Computed values

NaNiCoVO6 (space group C2), start: HSE06 | DFT (HSE06) | band gap of the HSE06 run from which G0W0 starts: 2.08 eV
Cs3Sb2Br9 (space group No. 164), gap: G0W0, wavelength: 589, thickness: 500 | G0W0 from r²SCAN | calculated band gap by G0W0 to which the spectrum is moved: 3.14 eV; vs lab value: optical gap 2.52 eV (powder, absorption edge)
Ni2ZrS4 (space group No. 65) | r²SCAN+rVV10 | calculated band gap: 0.3 eV
Sb2SiSe7 (space group No. 157) | r²SCAN+rVV10 | density: 5.05 g/cm³ | energy above competing phases: 101 meV/atom | cohesive energy: 3.13 eV/atom
In2Sn2O5 (space group No. 15) | r²SCAN+rVV10 | volume: 16 Å³ per atom
Mn4GeSe2 (space group No. 12) | DFT-HSE06 | calculated least direct gap: 1.85 eV
MgAu (space group No. 141) | DFT-r2SCAN | density: 10.50 g/cm³ | energy above competing phases: 80 meV/atom | cohesive energy: 3.10 eV/atom | states at Fermi level: 0.27 per eV per atom
chalcopyrite CdSnAs2 (space group I-42d), (312) surface | r²SCAN+rVV10 | surface energy: 0.8 J/m²
SnVF4 (space group No. 14) | r²SCAN+U+rVV10 | volume: 14 Å³ per atom
MnGeBO5 (space group Cmme) | r²SCAN+U | volume: 10 Å³ per atom
La3Rh2Pt (space group No. 148) | DFT-r2SCAN | magnetic moment: 0.0 μB per atom
Mo2CoNiPt3 (space group No. 12), non-spin-polarized | DFT-r2SCAN | density: 15.33 g/cm³ | cohesive energy: 5.54 eV/atom | states at Fermi level: 0.954 per eV per atom
Co4NiRh (space group No. 174) | DFT-r2SCAN | formation energy: 0.0 eV per atom
Fe4As2O9 (space group No. 150) | r²SCAN+U+rVV10 | largest atomic moment: 3.93 μB | magnetisation: 0.00 T | lead of parallel spins over the best other order: -136 meV per magnetic atom
CuCdSi3As5 (space group C2) | r²SCAN+rVV10 | formation energy: -0.1 eV per atom
SrMo2O6 (space group P1) | DFT-r2SCAN | volume: 13 Å³ per atom
CuFeSc2O5 (space group No. 194) | r²SCAN+U | gain of a spin spiral over the lowest collinear order: 14.9 meV per magnetic atom | period of the spin spiral: 5 Å | angle from collinear of the spiral's nearest spins that turn: 60 ° | twist of the spin spiral: 733 ° per nm
Y3NiHfN5 (space group P21/c) | DFT-r2SCAN | calculated least direct gap: 0.81 eV
Al2S3 (space group No. 62) | derived from r²SCAN and from the RPA on formation and cohesion (on r²SCAN's orbitals) | excess of the RPA's formation energy over the functional's: -0.10 eV per atom
ordered LiIn0.5Ga0.5Se2 (space group No. 82), (100) facet | r²SCAN+rVV10 | surface energy: 0.7 J/m²
Fe2O3 (space group Imma) | PBEsol+U | change of the mean refractive index with pressure: 3.62 10⁻³ per GPa | largest stress-optic coefficient: 10.44 per TPa | largest acousto-optic figure of merit for longitudinal sound: 2.93 10⁻¹⁵ s³/kg | largest Brillouin figure n⁷p²/ρv: 442.2 10⁻⁹ m² s/kg
Mn3O4F2 (space group No. 136) | r²SCAN+U | formation energy: -2.1 eV per atom
Mo2P (space group No. 225), (111) facet | DFT-r2SCAN | work function: 4.2 eV
Zn3NiS5 (space group No. 31) | r²SCAN+rVV10 | formation energy: -0.8 eV per atom
Mo3O8 (space group No. 12) | r²SCAN+U | formation energy: -1.9 eV per atom
BaSiF6 (space group No. 166) | the RPA on formation and cohesion (on r²SCAN's orbitals) | formation energy by the RPA: -3.78 eV per atom | cohesive energy by the RPA: 5.10 eV per atom; vs lab value: formation enthalpy -2894 kJ/mol (298 K)
CdPd3Te4 (space group No. 12) | r²SCAN+rVV10 | density: 8.54 g/cm³ | cohesive energy: 3.39 eV/atom | states at Fermi level: 0.537 per eV per atom
Nb8Fe7CoSb8 (space group No. 216) | DFT-r2SCAN | density: 8.65 g/cm³ | energy above competing phases: 22 meV/atom | cohesive energy: 4.80 eV/atom | states at Fermi level: 0.37 per eV per atom
Cr3Mn3In2 (space group No. 123) | DFT-r2SCAN | largest atomic moment: 3.87 μB | magnetisation: 0.03 T | size of the spin polarisation at Fermi level: 42 %
GdAlO2 (space group No. 166) | DFT-r2SCAN | volume: 16 Å³ per atom
Na5GeP3 (space group No. 14) | DFT-HSE06 | formation energy: -0.4 eV per atom
FeTi5O12 (space group No. 22) | r²SCAN+U | density: 3.94 g/cm³ | energy above competing phases: 61 meV/atom